First-principles data

Ga$_2$SeS, 2D sheet, under an in-plane biaxial strain of +3%
functional: PET-OMAD-S (machine-learned potential)
lowest optical phonon at the zone centre (negative if imaginary): 58.96 cm⁻¹

In$_2$AlN$_3$ (No. 12), in the unit cell of Y$_2$AlN$_3$
functional: DFT-PBE
calculated band gap: 0.0 eV

InSc$_2$AlN$_4$ (No. 115), -0.75% biaxial strain parallel to (001)
functional: DFT-PBEsol
calculated smallest direct gap: 1.743 eV

MgZnO$_2$ (No. 166), -1.5% biaxial strain parallel to (0001)
functional: HSE06@PBE
calculated smallest direct gap: 4.959 eV
experiment: MgZnO2 (alloy, P63mc): band gap = 4.5 eV (film)

wurtzite AlSb
functional: GW (G0W0 from PBE)
calculated band gap: 1.6 eV
experiment: AlSb (phase not stated): band gap = 1.6 eV (indirect, conduction minimum near X)

Zr$_4$WSi$_5$ (No. 166)
functional: DFT-PBEsol
remark: doubtful
density of states within about 0.2 eV of the Fermi level: 0.385 states/eV per atom

ReMoS$_4$, 2D sheet
functional: DFT-PBE
calculated smallest direct gap: 0.628 eV

MnCoB (No. 69)
functional: DFT (LDA)
net moment: 0.7 μB/atom

InGaAlN$_3$ (No. 156)
functional: PET-OMat-S (machine-learned potential)
bulk modulus: 152 GPa

Ti4CN3 (C2/m), +0.75% biaxial strain in the (001) plane
functional: DFT-PBEsol
density of states within about 0.2 eV of the Fermi level: 0.363 states/eV per atom
energy relative to the unstrained cell: 1.990 meV/atom
mean in-plane stress, positive in tension: 4.677 GPa

zinc-blende GaBi, -3% biaxial strain parallel to (110)
functional: revPBE
lowest optical phonon at the zone centre (negative if imaginary): 172.7 cm⁻¹

Na$_4$AgAlSn$_2$ (No. 12)
functional: DFT (LDA)
remark: doubtful
density of states within about 0.2 eV of the Fermi level: 0.153 states/eV per atom

monoclinic CoGe
functional: DFT-PBE
volume: 13 Å³/atom

Au$_3$CuSn$_4$ (No. 10), +1.5% axial strain in the [001] direction
functional: DFT-r2SCAN
lattice constant a: 5.448 Å
lattice constant b: 4.276 Å
lattice constant c: 7.553 Å
density: 10.66 g/cm³
mean distance to the nearest neighbour: 2.743 Å
shortest distance from Au to its first shell of neighbours: 2.724 Å

SnSSe, 2D sheet, under an in-plane biaxial strain of +1%
functional: CHGNet 0.3.0 (machine-learned potential)
lowest optical phonon at the zone centre (negative if imaginary): 103.7 cm⁻¹

CaTi$_2$Mn$_2$O$_9$ (No. 59)
functional: PBE+U
energy of formation: -2.7 eV/atom

CrRuCl$_3$Br$_3$ (No. 146)
functional: r²SCAN+rVV10
density of states within about 0.2 eV of the Fermi level: 0.645 states/eV per atom
spin polarisation near the Fermi level: 99.91 %
largest spin moment on one atom: 2.964 μB

Al$_3$BiAsSb (No. 156)
functional: DFT-r2SCAN
bulk modulus: 56 GPa

monoclinic TiO (C2/m), -1% biaxial strain in the (001) plane
functional: PET-MAD-S 1.6 (machine-learned potential)
energy relative to the unstrained cell: 2.836 meV/atom
mean in-plane stress, positive in tension: -4.295 GPa

In$_7$P$_4$As$_2$Sb (No. 8)
functional: GFN1-xTB (tight binding)
volume: 28 Å³/atom

TiGe$_2$O$_6$ (No. 5), -2% biaxial strain parallel to (010)
functional: SevenNet-l3i5 (machine-learned potential)
volume: 16 Å³/atom

HfSi$_4$CGe$_4$ (No. 160)
functional: DFT-PBE
density of states within about 0.2 eV of the Fermi level: 0.434 states/eV per atom

ZrSn$_2$SSe$_5$ (No. 156)
functional: DFT-HSE06
calculated band gap: 1.1 eV

MoSi2-type AlAu2 (I4/mmm)
functional: PET-OMat-S (machine-learned potential)
volume: 17 Å³/atom